{"formula": "inverse spinel nickel gallium oxide", "sg": "Imma", "xc": "HSE06", "remark": "not the ground state", "calculated widest gap near the Fermi level [eV]": 3.088, "calculated gap between filled and empty levels [eV]": 3.088, "largest spin moment on one atom [μB]": 1.729, "experiment": "NiGa2O4 (alloy, Fd-3m): band gap 3.8 eV (film, spectroscopic ellipsometry)"}
{"formula": "pentatitanium trisilicide", "sg": "P63/mcm", "case": "Cr-for-Ti substitution (CrTi) (15-fold site), 1 in 20", "xc": "PBEsol", "remark": "doubtful", "net spin moment of the cell [μB]": 1.604}